Computed values

## w-BN [P63mc]
r2SCAN meta-GGA results
lowest Γ-point phonon frequency excluding acoustic modes (imaginary reported as negative): 487.2 cm^-1
orientationally averaged electronic relative permittivity εr,∞: 4.461
mean long-wavelength refractive index: 2.112
birefringence Δn (ne − no): 0.035
experimental value: BN (4-coordinated): refractive index = 2.117 (at 589 nm); BN (hexagonal layered (hBN), P63/mmc): size of the birefringence = 0.9 (single crystal, at 250 nm, optically negative, imaging spectroscopic ellipsometry); BN (phase not stated): electronic permittivity = 4.5 (optical dielectric constant)

## Al1 In3 O6 [R3], +1.6% biaxial strain in the (0001) plane
DFT-LDA results
CBM effective mass: 0.17 m0

## P2 Sr1 Zn2 [P3̄m1], +4.5% shear strain between [11-20] and [0001]
DFT-LDA results
remark: doubtful
CBM effective mass: 0.37 m0

## Sr2SO [P4/mmm]
DFT (PBE) results
calculated bandgap energy: 2.24 eV

## Al1 In1 P1 Sb1 [P3m1]
PBE+D3(BJ) results
G_VRH: 29.28 GPa
Hill-averaged Young's modulus: 75.13 GPa
stiffness matrix element C11: 101.0 GPa
stiffness matrix element C12: 40.75 GPa
stiffness matrix element C13: 28.32 GPa
stiffness matrix element C33: 122.8 GPa

## Mo1 S3 Te1 W1 [P3m1]
DFT-LDA results
calculated bandgap energy: 0.39 eV

## Al4 As1 P2 Sb1 [R3m]
PET-OMat-S (machine-learned potential) results
compression modulus: 66 GPa

## Mn2Fe3Co3 [Pmm2], +1.2% uniaxial strain along [100]
DFT (PBE) results
remark: doubtful
net magnetization: 0.33 Bohr magnetons per atom

## Pb2 S6 Ti1 V1 [Pmm2]
DFT-LDA results
longest V–neighbour distance in the first coordination sphere: 2.055 Å

## Cl2 H4 Mg1 O2 [C2/m]
rSCAN results
calculated bandgap energy: 6.11 eV

## Al2 As1 P1 [P3m1], +0.5% uniaxial strain along [11-20]
DFT-LDA results
remark: without LO-TO splitting
highest optical phonon frequency at Γ: 463 cm^-1

## B4 Fe3 Ni1 [Imm2]
DFT (PBEsol) results
ΔEf: -0.42 eV/atom

## Ga1 Se1 Te1 Tl1, atomically thin sheet
HSE06@PBE results
calculated minimum direct band gap: 1.999 eV

## Mg2CdZnO4 [P4/mmm]
optB88-vdW results
average volume per atom: 11.0 Å³ per atom

## Cr1 Mn1 Na2 O4 [C2/c]
r2SCAN meta-GGA results
largest atomic spin magnetic moment: 3.750 Bohr magnetons

## As1 Ca1 I1 Mg1 [Pmm2], +1.5% biaxial strain in the (001) plane
GW (G0W0@PBE) results
calculated bandgap energy: 2.04 eV

## La1 Sc1 Si1 [I4/mmm], on the lattice of LaScGe
DFT (PBEsol) results
average nearest-neighbor distance: 2.973 Å
⟨d⟩ from the Si site to its 9 NNs: 3.056 Å

## Mo1 Se1 Te1 [R3m], +2.25% shear strain between [1-100] and [11-20]
PBE+D3(BJ) results
calculated minimum direct band gap: 1.278 eV

## Se4 Sn1 W1 [Pmn2₁], at 4 GPa
rev-vdW-DF2 results
unit-cell parameter a: 3.506 Å
lattice parameter b: 6.812 Å
c-axis lattice parameter: 11.27 Å
crystallographic density Dx: 7.633 g cm⁻³
average nearest-neighbor distance: 2.541 Å
shortest Sn nearest-neighbour distance: 2.710 Å

## Cu1 Ga1 O1 Se1 [R3m], at 1.5 GPa
DFT (PBEsol) results
unit-cell parameter a: 3.520 Å
c-axis lattice parameter: 17.72 Å
crystallographic density Dx: 5.981 g cm⁻³
average nearest-neighbor distance: 2.115 Å
shortest Cu nearest-neighbour distance: 2.054 Å
longest Cu–neighbour distance in the first coordination sphere: 2.287 Å

## GaSbTe3 [Cc]
PBE+D3(BJ) results
calculated minimum direct band gap: 0.652 eV

## Al1 La2 O6 Ru1 [P4/mmm]
PET-OMat-S (machine-learned potential) results
lowest Γ-point phonon frequency excluding acoustic modes (imaginary reported as negative): -72.43 cm^-1

## O2 W1 [P2₁/c]
LAK results
density of electronic states g(E) within roughly 0.4 eV on either side of the Fermi level: 0.132 states/eV per atom

## Li1 Na1 Nb2 O6 [R3], -0.8% biaxial strain in the (11-20) plane
PET-OMAD-S+D3(BJ) (machine-learned potential) results
average volume per atom: 11.0 Å³ per atom